First-principles data

formula  symmetry  method  result  expt.
monoclinic radium europium uranium oxide Ra2EuUO6  #14  r2SCAN meta-GGA  volume 17.6 Å³/atom  -
rhombohedral La-Ni-Zn compound LaNi2Zn  #166  r2SCAN meta-GGA  unscreened plasma energy of free electrons 3.91 eV; least unscreened plasma energy over polarisations 2.75 eV; lowest plasmon 12.25 eV; plasmonic quality −ε1/ε2 at 633 nm 0.11; sunlight absorbed by an opaque piece 39 %; daylight through a 10 nm film 24 %  -
AuSb2  Pnnm  r²SCAN+rVV10  unscreened plasma energy of free electrons 5.31 eV; least unscreened plasma energy over polarisations 4.62 eV; lowest plasmon 15.52 eV; plasmonic quality −ε1/ε2 at 633 nm 0.10; sunlight absorbed by an opaque piece 37 %; daylight through a 10 nm film 14 %  -
rhombohedral Y8Ge3AsTe3  #166  r²SCAN+rVV10  interband ε2 (3 eV) 9.0; interband ε2 (5 eV) 8.8  -
rhombohedral thorium technetium chloride ThTcCl  #166  r²SCAN+rVV10  states at Fermi level with spin-orbit coupling 0.64 per eV per atom  -
monoclinic strontium protactinium chloride SrPaCl6  #12  r²SCAN+rVV10  nearest neighbours (Pa–Cl) 2.64 Å; nearest neighbours (Sr–Cl) 2.87 Å  -
orthorhombic Ho4GaSbS9  #41  r2SCAN meta-GGA  volume 21.7 Å³/atom  volume 21.48 Å³/atom (293 K, diffraction)
orthorhombic rubidium silver calcium chloride Rb2AgCaCl5  #36  r²SCAN+rVV10  formation energy -2.12 eV/atom  -
orthorhombic scandium indium sulfide Sc6InS4  #63  r2SCAN meta-GGA  mean Bader basin volume (Sc) 12.6 Å³; mean Bader basin volume (In) 39.2 Å³; mean Bader basin volume (S) 24.8 Å³  -
triclinic Na2Mg(SeO4)2·2H2O  #2  r2SCAN meta-GGA  formation energy -1.40 eV/atom  -
trigonal bismuth niobium sulfide BiNb6S8  #147  r2SCAN meta-GGA  states at the Fermi level 0.33 per eV per atom  -
monoclinic Li2B12H12  #14  r2SCAN meta-GGA  mean Bader basin volume (Li) 3.8 Å³; mean Bader basin volume (B) 6.7 Å³; mean Bader basin volume (H) 11.2 Å³  -
C17H13Cl2NO4  P-1  HSE06 hybrid DFT  calculated band gap 3.41 eV  -
tetragonal rubidium americium selenide RbAmSe4  #125  r²SCAN+rVV10  magnetisation 0.41 T; spin polarisation at Fermi level 82 %  -
Y3NiIn3Sn2  P-62m  r2SCAN meta-GGA  plasma frequency 2.63 eV; rms Fermi velocity 3.70 ×10⁵ m/s; resistivity times mean free path 30.2 ×10⁻¹⁶ Ω m²; lowest plasma frequency 2.61 eV; highest plasma frequency 2.69 eV; resistivity times mean free path along best axis 28.2 ×10⁻¹⁶ Ω m²  -
HfSiSe  P4/nmm  r2SCAN meta-GGA  permittivity at 633 nm (ε1) 7.7; permittivity at 633 nm (ε2) 7.1  -
orthorhombic RbPbPS4  #62  r²SCAN+rVV10 shifted to the HSE06 gap  refractive index at long wavelengths 2.31; electronic permittivity 5.35; refractive index at 589 nm 2.43; birefringence at long wavelengths 0.089; birefringence at 589 nm 0.126; Abbe number 14  -
trigonal Ti3InCN  #164  r2SCAN meta-GGA  volume 13.0 Å³/atom  -
trigonal Ti-Rh-Ga compound Ti2Rh3Ga  #164  r2SCAN meta-GGA  field gradient Vzz (Ga) -0.55 ×10²¹ V/m²; field gradient's asymmetry (Ga) 0.00; quadrupole coupling size (Ga) 2.26 MHz; highest NQR line (Ga) 1.13 MHz  -
C22H28N4O6  P-1  r²SCAN+rVV10  formation energy -0.30 eV/atom  -
orthorhombic barium terbium silver telluride BaTbAgTe3  #63  r²SCAN+rVV10  distance to the next valence band 0.00 eV  -
cubic indium aluminum antimonide In3AlSb4  #215  r²SCAN + spin-orbit coupling  valence split off energy 0.70 eV; valence spin splitting 0.00 meV; conduction spin splitting 0.00 meV  -
rhombohedral Ce-Sc-Ru compound CeSc3Ru3  #160  r2SCAN meta-GGA  absorption of a small sphere in water (400 to 700 nm) 9.9 μm²/μm³; absorption of a small sphere in water (700 to 1350 nm) 3.8 μm²/μm³  -
SrCu2Sn2  I4/mmm  r2SCAN meta-GGA  states at Fermi level with spin-orbit coupling 0.31 per eV per atom  -